{"compound": "tetragonal Mn₂CuGeS₄", "space_group": "I-42m", "method": "DFT (r2SCAN)", "remark": "may be too low, without LO-TO splitting", "highest phonon frequency [cm-1]": 313}
{"compound": "monoclinic GdBa₂Cl₇", "space_group": "P2₁/c", "method": "r2SCAN+rVV10", "highest phonon frequency [cm-1]": 263, "highest longitudinal phonon frequency at gamma [cm-1]": 263, "mean phonon frequency [cm-1]": 138, "Debye temperature of the mean phonon frequency [K]": 266, "widest phonon gap [cm-1]": 0, "zero point energy [meV/atom]": 25.7}
{"compound": "cubic RhTaGe", "space_group": "F-43m", "method": "DFT (r2SCAN)", "highest phonon frequency [cm-1]": 281, "highest longitudinal phonon frequency at gamma [cm-1]": 281, "mean phonon frequency [cm-1]": 179, "Debye temperature of the mean phonon frequency [K]": 344, "widest phonon gap [cm-1]": 0, "zero point energy [meV/atom]": 33.4}
{"compound": "monoclinic Ba₂YB₂O₆Cl", "space_group": "P2₁/m", "method": "DFT (r2SCAN)", "highest phonon frequency [cm-1]": 1422, "highest longitudinal phonon frequency at gamma [cm-1]": 1399, "mean phonon frequency [cm-1]": 422, "Debye temperature of the mean phonon frequency [K]": 810, "widest phonon gap [cm-1]": 214, "zero point energy [meV/atom]": 78.5}
{"compound": "anti-Ruddlesden-Popper Ca4Sb2O", "space_group": "I4/mmm", "method": "r2SCAN+rVV10", "highest phonon frequency [cm-1]": 431, "highest longitudinal phonon frequency at gamma [cm-1]": 399, "mean phonon frequency [cm-1]": 175, "Debye temperature of the mean phonon frequency [K]": 335, "widest phonon gap [cm-1]": 13, "zero point energy [meV/atom]": 32.5}
{"compound": "tetragonal Ga₂MgTe₄", "space_group": "I-42m", "method": "r2SCAN+rVV10", "highest phonon frequency [cm-1]": 273, "highest longitudinal phonon frequency at gamma [cm-1]": 273, "mean phonon frequency [cm-1]": 137, "Debye temperature of the mean phonon frequency [K]": 263, "widest phonon gap [cm-1]": 38, "zero point energy [meV/atom]": 25.5}
{"compound": "rhombohedral cesium lead trifluoride", "space_group": "R3c", "method": "DFT (r2SCAN)", "highest phonon frequency [cm-1]": 410, "mean phonon frequency [cm-1]": 129, "Debye temperature of the mean phonon frequency [K]": 248, "widest phonon gap [cm-1]": 29, "zero point energy [meV/atom]": 24.0, "isochoric specific heat at 298 K [J/(g K)]": 0.300}
{"compound": "Mg2CdSe3", "space_group": "Cc", "method": "r2SCAN+rVV10", "highest phonon frequency [cm-1]": 327, "highest longitudinal phonon frequency at gamma [cm-1]": 327, "mean phonon frequency [cm-1]": 170, "Debye temperature of the mean phonon frequency [K]": 326, "widest phonon gap [cm-1]": 83, "zero point energy [meV/atom]": 31.6}
{"compound": "monoclinic TiSrGeO₅", "space_group": "P2₁/c", "method": "DFT (r2SCAN)", "highest phonon frequency [cm-1]": 883, "mean phonon frequency [cm-1]": 371, "Debye temperature of the mean phonon frequency [K]": 713, "widest phonon gap [cm-1]": 49, "zero point energy [meV/atom]": 69.1, "isochoric specific heat at 298 K [J/(g K)]": 0.521}
{"compound": "hexagonal potassium octafluorotantalate(V)", "space_group": "P6₃mc", "method": "DFT (r2SCAN)", "highest phonon frequency [cm-1]": 635, "mean phonon frequency [cm-1]": 248, "Debye temperature of the mean phonon frequency [K]": 475, "widest phonon gap [cm-1]": 66, "zero point energy [meV/atom]": 46.1, "isochoric specific heat at 298 K [J/(g K)]": 0.573}
{"compound": "tetragonal ZnAg₂SiTe₄", "space_group": "I-42m", "method": "r2SCAN+rVV10", "highest phonon frequency [cm-1]": 355, "highest longitudinal phonon frequency at gamma [cm-1]": 355, "mean phonon frequency [cm-1]": 130, "Debye temperature of the mean phonon frequency [K]": 250, "widest phonon gap [cm-1]": 145, "zero point energy [meV/atom]": 24.2}
{"compound": "monoclinic AlLaTe₂", "space_group": "Pm", "method": "r2SCAN+rVV10", "highest phonon frequency [cm-1]": 298, "highest longitudinal phonon frequency at gamma [cm-1]": 292, "mean phonon frequency [cm-1]": 132, "Debye temperature of the mean phonon frequency [K]": 252, "widest phonon gap [cm-1]": 28, "zero point energy [meV/atom]": 24.5}
{"compound": "orthorhombic Bi₂OS₂", "space_group": "Cmc2₁", "method": "DFT (r2SCAN)", "highest phonon frequency [cm-1]": 489, "highest longitudinal phonon frequency at gamma [cm-1]": 489, "mean phonon frequency [cm-1]": 178, "Debye temperature of the mean phonon frequency [K]": 342, "widest phonon gap [cm-1]": 16, "zero point energy [meV/atom]": 33.2}
{"compound": "rock-salt zirconium mononitride", "method": "DFT (r2SCAN)", "highest phonon frequency [cm-1]": 508, "mean phonon frequency [cm-1]": 328, "Debye temperature of the mean phonon frequency [K]": 629, "widest phonon gap [cm-1]": 205, "zero point energy [meV/atom]": 60.9, "isochoric specific heat at 298 K [J/(g K)]": 0.377, "expt.": "Debye temperature 515 K (calorimetric, heat capacity)"}
{"compound": "Zr5C4N", "space_group": "R-3m", "method": "DFT (r2SCAN)", "highest phonon frequency [cm-1]": 673, "mean phonon frequency [cm-1]": 367, "Debye temperature of the mean phonon frequency [K]": 703, "widest phonon gap [cm-1]": 26, "zero point energy [meV/atom]": 68.2, "isochoric specific heat at 298 K [J/(g K)]": 0.365}
{"compound": "ZrCuSiAs-type ZnLaAsO", "space_group": "P4/nmm", "method": "DFT (r2SCAN)", "highest phonon frequency [cm-1]": 531, "highest longitudinal phonon frequency at gamma [cm-1]": 531, "mean phonon frequency [cm-1]": 194, "Debye temperature of the mean phonon frequency [K]": 372, "widest phonon gap [cm-1]": 37, "zero point energy [meV/atom]": 36.0}
{"compound": "monoclinic BiRbO₂", "space_group": "C2/c", "method": "DFT (r2SCAN)", "highest phonon frequency [cm-1]": 595, "highest longitudinal phonon frequency at gamma [cm-1]": 593, "mean phonon frequency [cm-1]": 221, "Debye temperature of the mean phonon frequency [K]": 424, "widest phonon gap [cm-1]": 32, "zero point energy [meV/atom]": 41.2}
{"compound": "MgMnGa4Se8", "space_group": "C2", "method": "r2SCAN+rVV10", "highest phonon frequency [cm-1]": 308, "highest longitudinal phonon frequency at gamma [cm-1]": 308, "mean phonon frequency [cm-1]": 166, "Debye temperature of the mean phonon frequency [K]": 318, "widest phonon gap [cm-1]": 14, "zero point energy [meV/atom]": 30.8}
{"compound": "triclinic CrVP₂O₈F₂", "space_group": "P-1", "method": "r2SCAN+U", "highest phonon frequency [cm-1]": 1234, "highest longitudinal phonon frequency at gamma [cm-1]": 1218, "mean phonon frequency [cm-1]": 479, "Debye temperature of the mean phonon frequency [K]": 919, "widest phonon gap [cm-1]": 138, "zero point energy [meV/atom]": 89.1}
{"compound": "CaPd2Si2", "space_group": "I4/mmm", "method": "DFT (r2SCAN)", "highest phonon frequency [cm-1]": 374, "mean phonon frequency [cm-1]": 196, "Debye temperature of the mean phonon frequency [K]": 376, "widest phonon gap [cm-1]": 59, "zero point energy [meV/atom]": 36.5, "isochoric specific heat at 298 K [J/(g K)]": 0.370}
{"compound": "triclinic VCaF₆", "space_group": "P-1", "method": "r2SCAN+U", "highest phonon frequency [cm-1]": 723, "highest longitudinal phonon frequency at gamma [cm-1]": 723, "mean phonon frequency [cm-1]": 283, "Debye temperature of the mean phonon frequency [K]": 543, "widest phonon gap [cm-1]": 71, "zero point energy [meV/atom]": 52.7}
{"compound": "rhombohedral MnTiF₆·6H₂O", "space_group": "R-3", "method": "r2SCAN+U+rVV10", "highest phonon frequency [cm-1]": 3716, "highest longitudinal phonon frequency at gamma [cm-1]": 3694, "mean phonon frequency [cm-1]": 944, "Debye temperature of the mean phonon frequency [K]": 1811, "widest phonon gap [cm-1]": 1936, "zero point energy [meV/atom]": 175.6}
{"compound": "monoclinic CuY₂P₂O", "space_group": "C2/m", "method": "DFT (r2SCAN)", "remark": "may be too low, without LO-TO splitting", "highest phonon frequency [cm-1]": 512}
{"compound": "Y2As4O9", "space_group": "P-1", "method": "DFT (r2SCAN)", "highest phonon frequency [cm-1]": 857, "highest longitudinal phonon frequency at gamma [cm-1]": 857, "mean phonon frequency [cm-1]": 344, "Debye temperature of the mean phonon frequency [K]": 659, "widest phonon gap [cm-1]": 19, "zero point energy [meV/atom]": 63.9}